Calculated properties

Calculations on YNi$_{2}$IrB (#123) with r2SCAN yield a net magnetic moment of 0.00 μB per atom.
With r2SCAN, we obtain for Ti3Ni2Cu (Cmmm) a net magnetic moment of 0.00 μB per atom.
With r2SCAN, we obtain for CrFe (P4/nmm) a net magnetic moment of 1.35 μB per atom. In the lab, Fe0.5Cr0.5 (alloy, Im-3m) shows a saturation moment per atom of 0.93 μB (saturation magnetisation at 0 K).
With r2SCAN+U+rVV10, we obtain for TiV$_{2}$Cl$_{6}$ (#12) a net magnetic moment of 0.00 μB per atom.
With r2SCAN+U, we obtain for BaCoTaO$_{5}$ (#15) a net magnetic moment of 0.00 μB per atom.
With r2SCAN, we obtain for BaSnRuO$_{6}$ (#163) a net magnetic moment of 0.00 μB per atom.
With r2SCAN+U, we obtain for MgMnV(PO$_{4}$)$_{2}$F$_{2}$ (#2) a net magnetic moment of 0.00 μB per atom.
With r2SCAN, we obtain for Ag$_{5}$Rh$_{2}$F$_{12}$ (#12) a net magnetic moment of 0.00 μB per atom.
Calculations on YMnGaO5 (Pbam) with r2SCAN+U yield a net magnetic moment of 0.38 μB per atom.
Calculations on Sc$_{2}$Co$_{12}$P$_{7}$ (#174) with r2SCAN yield a net magnetic moment of 0.29 μB per atom.
Calculations on MgVPd$_{2}$ (#123) with r2SCAN yield a net magnetic moment of 0.00 μB per atom.
With r2SCAN, we obtain for Sc$_{8}$SiTe$_{3}$ (#6) a net magnetic moment of 0.00 μB per atom.
With r2SCAN, we obtain for Ba$_{6}$Sr$_{7}$ (#166) a net magnetic moment of 0.06 μB per atom.
Calculations on CrSnSe$_{3}$ (#148) with r2SCAN yield a net magnetic moment of 0.49 μB per atom.
Calculations on CuIBr$_{5}$ (#2) with r2SCAN+rVV10 yield a net magnetic moment of 0.00 μB per atom.
Calculations on MgNiPt$_{4}$Ga$_{2}$ (#123) with r2SCAN yield a net magnetic moment of 0.00 μB per atom.
With r2SCAN+rVV10, we obtain for CdPtBr$_{5}$ (#15) a net magnetic moment of 0.00 μB per atom.
Calculations on Cr$_{4}$GeTe$_{8}$ (#216) with r2SCAN+rVV10 yield a net magnetic moment of 0.87 μB per atom.
With r2SCAN, we obtain for La$_{2}$GdMg$_{3}$Rh$_{2}$Pt (#38) a net magnetic moment of 0.83 μB per atom.
Calculations on Cs$_{3}$U$_{3}$SnSe$_{8}$ (#166) with r2SCAN+rVV10 yield a net magnetic moment of 0.47 μB per atom.
Calculations on AcBeUN3 (P21/m) with r2SCAN yield a net magnetic moment of 0.00 μB per atom.
Calculations on Rb$_{2}$BaNpS$_{4}$ (#10) with r2SCAN+rVV10 yield a net magnetic moment of 0.38 μB per atom.
With r2SCAN, we obtain for Pa$_{4}$AmO$_{10}$ (#166) a net magnetic moment of 0.35 μB per atom.
Calculations on VRh$_{4}$Ge$_{2}$ (#166) with r2SCAN yield a net magnetic moment of 0.00 μB per atom.